* Ga$_{4}$CoTh in Cmcm, [001] axis strained uniaxially by -4.5%: r2SCAN+SOC elastic strain energy 14.50 meV per atom, uniaxial stress σ (positive in tension) -6.157 GPa
* tetragonal barium lead oxide in I4/mcm: DFT-PBEsol E$_{f}$ -1.82 eV/atom
* Ga$_{4}$In$_{3}$N$_{2}$As$_{5}$ in R3m: DFT-PBEsol V/N 21.4 Å3/atom
* FeNi$_{3}$ in R$\bar{3}$m, [11$\bar{2}$0] axis strained uniaxially by +1%: EAM (force field) V/N 10.8 Å3/atom; vs experimental value: unstrained FeNi3 (Pm-3m): volume = 11.14 Å³/atom (diffraction)
* GeBi3SbTe7 in P3m1: BLYP (remark: doubtful: it includes the strain energy of another functional's geometry) E$_{f}$ -0.14 eV/atom
* TaAg in Cmmm: AM05 density of states within about 0.2 eV of the Fermi energy 0.640 states/eV per atom, Fermi velocity averaged over the Fermi surface 5.848 10⁵ m/s
* γ-trisilicon tetranitride in Fd$\bar{3}$m, +1.6% (110) biaxial strain: r2SCAN+D3(BJ) calculated VBM–CBM gap 3.66 eV; vs experimental value: unstrained Si3N4 (Fd-3m): band gap = 4.85 eV (powder, soft X-ray emission and absorption)
* H$_{4}$MnO$_{2}$Cl$_{2}$ in C2/m: HSEsol magnetization M 0.56 μ_B/atom
* Zn$_{2}$CuIrSc$_{4}$ in R$\bar{3}$m, same cell size and shape as Lu$_{4}$IrCuZn$_{2}$: r2SCAN+SOC calculated VBM–CBM gap 0.00 eV
* lithium metagermanate in Cmc2$_{1}$: rigid-ion Morse (force field) V/N 11.0 Å3/atom; vs experimental value: volume = 10.66 Å³/atom (diffraction)
* Ga$_{2}$InP$_{3}$ in Imm2: GFN1-xTB (tight binding) V/N 23.4 Å3/atom
* Ga3AlP4 in Pmm2: DFT (LDA) calculated direct band gap 1.522 eV
* WRuIrCo in Pmmm, +1.5% uniaxial strain along [100]: optB88-vdW density of states within about 0.2 eV of the Fermi energy 0.549 states/eV per atom, Fermi velocity averaged over the Fermi surface 4.606 10⁵ m/s, elastic strain energy 3.251 meV per atom, uniaxial stress σ (positive in tension) 4.955 GPa
* wurtzite GaSb in P63mc: DFT-PBEsol lowest zone-centre optic mode frequency (negative when imaginary) 33.99 cm^-1
* GeSi$_{2}$ in C2/m, +1.5% (001) biaxial strain: GW (G0W0 from PBEsol) calculated direct band gap 1.488 eV
* ordered In$_{0.125}$Ga$_{0.875}$Se$_{0.875}$S$_{0.125}$ in P3m1: PET-OMAD-S+D3(BJ) (machine-learned potential) (remark: without LO-TO splitting) highest-frequency Γ mode without LO–TO splitting 322 cm^-1
* GeSb2Se4, sheet: MACE-MPA-0 (machine-learned potential) (remark: without LO-TO splitting) highest-frequency Γ mode without LO–TO splitting 215 cm^-1
* CuAgCl$_{2}$ in P3m1, external pressure of 4 GPa: DFT-PBEsol calculated direct band gap 0.355 eV
* V2WMoS8 in P-6m2: hybrid DFT (HSE06) largest local magnetic moment (spin contribution) 1.141 μ_B
* MoZrO$_{5}$ in I4mm: DFT-PBEsol (remark: doubtful) direction-averaged hole mass m$_{h}$ (harmonic mean) 1.518 mₑ
* Ti$_{2}$HfPb$_{3}$O$_{9}$ in P4/mmm: DFT-PBE (remark: without LO-TO splitting) highest-frequency Γ mode without LO–TO splitting 711 cm^-1
* ordered ZnS$_{0.4}$Se$_{0.6}$ in I$\bar{4}$m2, +0.5% (100) biaxial strain: DFT-PBE c lattice constant 28.22 Å, density ρ 4.668 g/cm^3, mean nearest-neighbour distance 2.421 Å, minimum first-shell coordination distance d$_{min}$ of S 2.386 Å, longest S–neighbour distance in the first coordination sphere 2.392 Å, lattice strain perpendicular to the (100) planes -0.349 %
* Fe$_{2}$RbO$_{6}$ in Fd$\bar{3}$m: DFT-PBEsol magnetization M 0.77 μ_B/atom
* Ni$_{3}$Co$_{2}$Si$_{10}$ in I4/mmm: DFT-PBEsol E$_{f}$ -0.54 eV/atom